Computed values

With DFT (PBEsol), we obtain for vaesite (NiS2) (ε_biax = +2% in the (001) plane) a density of 4.745 g/cm³, a mean distance to the nearest neighbour of 2.151 Å, a shortest distance from Ni to its first shell of neighbours of 2.283 Å, a longest distance from Ni to its first shell of neighbours of 2.370 Å and a strain normal to the (001) plane of -1.780 %. Experimentally, unstrained NiS2 (Pa-3) has a density of 4.435 g/cm³ (300 K). Calculations on SrNbO3 [Pnma] with DFT (PBEsol) yield a density of 5.885 g/cm³, a mean distance to the nearest neighbour of 2.141 Å, a lattice constant a of 5.667 Å, a lattice constant b of 8.027 Å, a lattice constant c of 5.671 Å and a mean distance from the Nb site to its 6 nearest neighbours of 2.017 Å. Experimentally, it has a = 5.689, b = 8.068, c = 5.694 Å (diffraction, on the paper's own axes). With DFT (PBEsol), we obtain for CuZnSi2O6 [R3] a density of 5.207 g/cm³, a mean distance to the nearest neighbour of 1.818 Å, a lattice constant a of 4.751 Å, a lattice constant c of 13.76 Å and a mean distance from the Cu site to its 6 nearest neighbours of 2.113 Å. With DFT (PBE), we obtain for Hf2WTi2N5 [Imm2] a density of 11.03 g/cm³, a mean distance to the nearest neighbour of 2.174 Å, a lattice constant a of 3.088 Å, a lattice constant b of 4.419 Å, a lattice constant c of 15.59 Å and a mean distance from the W site to its 6 nearest neighbours of 2.202 Å.